formula & symmetry & case & experiment & method & remark & result \\
\hline
Al$_3$Ga$_2$PAs$_4$ & Imm2, #44 & - & - & GFN1-xTB (tight binding) & - & softest optical mode frequency at q = 0 (negative if unstable) 54.58 cm-1 \\
Zr$_2$N$_2$O & I4/mmm, #139 & -0.8% (001) biaxial strain & - & PBEsol on HSE06 bands + spin-orbit coupling & - & electron mobility averaged over all directions at 300 K 189.9 cm²/(V s); average electron mobility in the strained plane at 300 K 283.9 cm²/(V s); electron mobility perpendicular to the strained plane at 300 K 1.938 cm²/(V s); μ$_h$ (300 K, directional average) 71.37 cm²/(V s); mean in-plane hole mobility at 300 K (plane of strain) 106.3 cm²/(V s); hole mobility μ$_⊥$ at 300 K (perpendicular to the strain plane) 1.413 cm²/(V s) \\
silver indium disulfide & C2/m, #12 & - & AgInS2 (chalcopyrite, I-42d): band gap = 1.9 eV & GW (G₀W₀@HSE06) & - & calculated energy gap 2.3 eV \\
Al$_2$PSb & Pmn2$_1$, #31 & - & - & PET-OMAD-S (machine-learned potential) & - & formation energy per atom -0.3 eV per atom \\
Y$_2$AlInO$_6$ & Cm, #8 & -3% biaxial strain in (100), no Poisson relaxation & - & DFT-HSE06 & without LO-TO splitting & top zone-centre optical mode 810 cm-1 \\
cubic CaSiO3 perovskite & Pm-3m & +2% uniaxial strain along [001] & - & rigid-ion Morse (force field) & - & softest optical mode frequency at q = 0 (negative if unstable) 215.5 cm-1 \\
Sn$_9$Si & R3m, #160 & +2% (0001) biaxial strain & - & DFT-PBEsol & - & softest optical mode frequency at q = 0 (negative if unstable) 25.93 cm-1 \\
ZrPt2Se6 & P-3m1 & - & - & HSE06+D3(BJ) & - & formation energy per atom -0.8 eV per atom \\
AlHfPtPd & F-43m & - & - & r2SCAN+D3(BJ)-ATM & - & near-Fermi-level density of states (DOS, window half-width ≈ 0.2 eV) 0.504 states/eV per atom; mean Fermi velocity ⟨v$_F$⟩ 5.327 10⁵ m/s \\
Rb$_2$LuGaBr$_5$Cl & P1, #1 & - & - & DFT-HSE06 & - & frequency of the highest optical mode at Γ in the computed cell 231.8 cm-1 \\
HP1-silicon(IV) sulfide & - & uniaxial strain ∥ [010]: +2.4%, transverse dimensions constant & - & N12-SX & - & calculated energy gap 4.4 eV \\
AlB2-type hafnium diboride & P6/mmm, #191 & +1.5% (10$\bar{1}$0) biaxial strain & unstrained HfB2 (P6/mmm): volume = 9.90 Å³/atom (diffraction) & DFT-PBEsol & - & volume 10 Å^3/atom \\